{"formula": "La₂Ni₂Zn", "sg": "C2/m", "xc": "optPBE-vdW", "N(E) within ~0.4 eV of E_F [states/eV per atom]": 0.863}
{"formula": "LaTiN₂", "sg": "P4/mmm", "case": "cell parameters taken from LaMoN₂", "xc": "LDA", "N(E) within ~0.2 eV of E_F [states/eV per atom]": 0.509, "Fermi velocity averaged over the Fermi surface [10⁵ m/s]": 2.764}
{"formula": "Y₂PtGe", "sg": "Amm2", "xc": "HSE06", "atomic volume [Å³ per atom]": 23}
{"formula": "rock-salt InP", "sg": "Fm-3m", "case": "-0.75% uniaxial strain along [111]", "xc": "HSE06", "computed VBM–CBM gap [eV]": 0.0, "experiment": "unstrained InP (phase not stated): band gap 1.34 eV (ion-implanted)"}
{"formula": "stannite-type Ag₂ZnGeS₄", "xc": "r²SCAN+SOC", "E_f [eV per atom]": -0.5, "experiment": "Ag2ZnGeS4 (phase not stated): formation enthalpy -448.9 kJ/mol (298.15 K, from equilibrium with GeS, Ge and ZnS, extrapolated from about 500 K, EMF of galvanic cells)"}
{"formula": "La₃O₄I", "sg": "P4/mmm", "xc": "PBEsol", "bulk modulus B_0 [GPa]": 58}
{"formula": "IrRhPt₄Al₆", "sg": "I4/mmm", "xc": "HSE06", "atomic volume [Å³ per atom]": 14}
{"formula": "InAlPSb", "sg": "Pmm2", "case": "cell parameters taken from InAlAsSb", "xc": "PET-MAD-S 1.6 (machine-learned potential)", "softest optical mode frequency at q = 0 (negative if unstable) [1/cm]": 40.89}
{"formula": "NbPtCu₄", "sg": "F4̄3m", "xc": "HSE06", "N(E) within ~0.2 eV of E_F [states/eV per atom]": 0.423}
{"formula": "HfPt5Al4", "sg": "P4/mmm", "xc": "HISS", "computed VBM–CBM gap [eV]": 0.0}
{"formula": "In₃Y₂SbTe₆", "sg": "Cm", "xc": "N12-SX", "atomic volume [Å³ per atom]": 35}
{"formula": "YSc2In3TeS5", "sg": "Cm", "xc": "PBEsol", "Debye temperature derived from elastic moduli [K]": 216.1}
{"formula": "cubic strontium dichloride", "case": "-1.5% biaxial strain parallel to (001)", "xc": "LDA", "atomic volume [Å³ per atom]": 26, "experiment": "unstrained SrCl2 (Fm-3m): volume 28.23 Å³/atom (diffraction)"}
{"formula": "KBe₂BO₃F₂", "sg": "R32", "case": "-2.25% biaxial strain in (101̄0), no Poisson relaxation", "xc": "MN12-SX", "computed direct gap E_g,dir [eV]": 7.883, "experiment": "unstrained KBe2BO3F2 (R32): optical gap 8.43 eV (UV absorption edge)"}
{"formula": "magnesium selenate", "sg": "I4̄", "case": "+0.75% biaxial strain parallel to (001)", "xc": "r²SCAN", "softest optical mode frequency at q = 0 (negative if unstable) [1/cm]": 99.61, "average ε_∞": 2.104, "static refractive index n(0) averaged over directions": 1.451, "optical anisotropy Δn (n_e − n_o)": 0.002}
{"formula": "Sr₃ZnIn₂", "sg": "P4/mmm", "case": "cell parameters taken from Sr₃MgIn₂", "xc": "SG4", "N(E) within ~0.2 eV of E_F [states/eV per atom]": 0.656}
{"formula": "Ga₂TeS", "sg": "P3̄m1", "case": "applied [11̄00]–[0001] shear of +4.5%", "xc": "PET-OMat-S+D3(BJ) (machine-learned potential)", "remark": "without LO-TO splitting", "ω_max(Γ) [1/cm]": 302}
{"formula": "InAl₄Sb₅", "sg": "Cm", "xc": "AM05", "E_f [eV per atom]": -0.1}
{"formula": "Ni₄GaGe₃", "sg": "Im3̄m", "xc": "r²SCAN+rVV10", "N(E) within ~0.2 eV of E_F [states/eV per atom]": 0.364}
{"formula": "VAu", "sg": "P2₁/m", "xc": "HSE06", "atomic volume [Å³ per atom]": 15}
{"formula": "TiVNi", "sg": "I4mm", "case": "cell parameters taken from TiNbNi", "xc": "r²SCAN", "basal-plane ρ_e-ph at room temperature [μΩ-cm]": 66.03, "phonon-limited electrical resistivity ρ_c at room temperature [μΩ-cm]": 80.90, "electron-phonon interaction constant lambda": 0.575, "mean free path l_e of conduction electrons at room temperature [nm]": 2.613}
{"formula": "BeZn₃S₂Se₂", "sg": "Cmm2", "case": "+0.5% biaxial strain parallel to (001)", "xc": "TASK", "computed direct gap E_g,dir [eV]": 3.737}
{"formula": "Sn₂PtSe₃S₃", "sg": "P1", "xc": "rev-vdW-DF2", "maximum zone-centre phonon frequency ω_max of the modelled cell [1/cm]": 306.1, "E_mix (ref. Sn₂PtSe₆ and Sn₂PtS₆, both P3̄1m) [meV/atom]": 3.275}
{"formula": "Mg₃Pd₃Zn₂", "sg": "Immm", "xc": "r²SCAN", "N(E) within ~0.4 eV of E_F [states/eV per atom]": 0.249}